triclinic CrFO₃V [P1]; r²SCAN+U; volume 10.3 Å³ per atom
tetragonal OsSc₂Sn [P4/mmm]; r2SCAN; volume 19.9 Å³ per atom
KGdBe2Ge2 [P-3m1]; r2SCAN; volume 21.4 Å³ per atom
CaNb2O4 [Pnnm]; r2SCAN; volume 12.6 Å³ per atom; vs measured: CaNb2O4 (Pbcm): volume = 12.55 Å³/atom (diffraction)
YTiCu2In [P42/mnm], no spin; r2SCAN; volume 18.1 Å³ per atom
NaMo6Se8 [R-3]; r2SCAN; volume 21.4 Å³ per atom; vs measured: volume = 20.66 Å³/atom (300 K, diffraction)
K2NiF4-type F₄MgRb₂; PBE; volume 17.1 Å³ per atom
FeCoIr2 [Pmma]; r2SCAN; volume 13.0 Å³ per atom
orthorhombic BaSi [Cmcm]; r2SCAN; volume 31.6 Å³ per atom; vs measured: volume = 30.97 Å³/atom (diffraction)
Ag3GeO4 [P-43n]; r2SCAN; volume 13.7 Å³ per atom
tetragonal F₅GaK₂ [I4mm]; r²SCAN+rVV10; volume 16.6 Å³ per atom
Zn2ThSe4 [Cccm]; r2SCAN; volume 24.1 Å³ per atom
orthorhombic MnN₂W [Pbcm]; r2SCAN; volume 10.2 Å³ per atom
Ba2Fe2O3S2 [R-3c]; r2SCAN; volume 22.9 Å³ per atom
K4PtSe5 [Pmma], no spin; r²SCAN+rVV10; volume 27.5 Å³ per atom
Lu₂MgS₄ thiospinel; r2SCAN; volume 23.4 Å³ per atom; vs measured: volume = 23.44 Å³/atom (diffraction)
orthorhombic Ba₂H₅Ir [Pmn2₁]; r2SCAN; volume 16.5 Å³ per atom
rhombohedral Sb₃Sn [R3̄m]; r2SCAN; volume 30.9 Å³ per atom
BaAl2S4 [Ama2]; r²SCAN+rVV10; volume 25.2 Å³ per atom
orthorhombic SSiTe [I2₁2₁2₁]; B3LYP; volume 30.9 Å³ per atom
tetragonal I₄Li₃Tl [I4̄2m]; PBE; volume 39.2 Å³ per atom
BaAg2S2 [I4/mmm]; HSEsol; volume 21.8 Å³ per atom; vs measured: BaAg2S2 (P-3m1): volume = 23.97 Å³/atom (diffraction)
Rh3PtAl4 [I4/mmm]; r2SCAN; volume 13.5 Å³ per atom
rhombohedral K₃P₇ [R3m]; r2SCAN; volume 30.3 Å³ per atom
cubic Li₄S₄Ti [P4̄3m]; HSEsol; volume 20.6 Å³ per atom
tetragonal HPtZr [P4/nmm]; PBEsol; volume 13.0 Å³ per atom
tetragonal LiNa₉O₆Rb₂ [P4̄m2]; r2SCAN; volume 14.7 Å³ per atom
SbSeBr [Pnma]; r²SCAN+D4; volume 29.4 Å³ per atom
KLiTe [P63/mmc]; PBE; volume 31.8 Å³ per atom; vs measured: KLiTe (P4/nmm): volume = 30.12 Å³/atom (diffraction)
BaZn(CO3)F2 [P63/m], no spin; r²SCAN+rVV10; volume 12.2 Å³ per atom; vs measured: BaZn(CO3)F2 (P63/m): volume = 12.56 Å³/atom (diffraction)
rhombohedral AsCu₃O₈Zn [R3̄m]; r2SCAN; volume 10.3 Å³ per atom
hexagonal HgKPb [P6₃/mmc]; r2SCAN; volume 32.2 Å³ per atom